When GaB₄As₃PSb (P1) (at p = 12 GPa) is calculated with HSE06, the longest B–neighbour distance in the first coordination sphere is 2.220 angstrom and the volume change is -7.901 %.
We ran r2SCAN on SnInO₄ (I4̄m2) (-3.6% biaxial strain parallel to (110)) and found that its density of electronic states g(E) within roughly 0.2 eV on either side of the Fermi level is 1.083 states/eV per atom, its strain energy per atom is 11.81 meV per atom and its mean in-plane stress σ∥ (positive = tensile) is -3.542 GPa.
We ran PBEsol on CsB₃S₅ (P1) and found that its theoretical Eg is 2.33 eV.
When Hf₃Si₅Ge (C2) (with the lattice vectors of Ti₃Si₅Ge) is calculated with r2SCAN, the compression modulus is 235 GPa.
We ran OFR2 on CaGaSn (P6₃/mmc) and found that its volume per atom is 24.7 Å3/atom.
We ran r2SCAN on NaMnO₂ (P1̄) and found that its volume per atom is 10.7 Å3/atom. Measurements on NaMnO2 (C2/m) find a volume of 10.70 Å³/atom (diffraction).
We ran HSE06 on Ta2MoSi2C5 (P3m1) (P3m1 order with 36% unlike pairs) (remark: doubtful: it includes the strain energy of another functional's geometry) and found that its E_f is 0.12 eV/atom.
We ran r2SCAN+rVV10 on CO₂ (Cmce) and found that its theoretical Eg is 7.23 eV.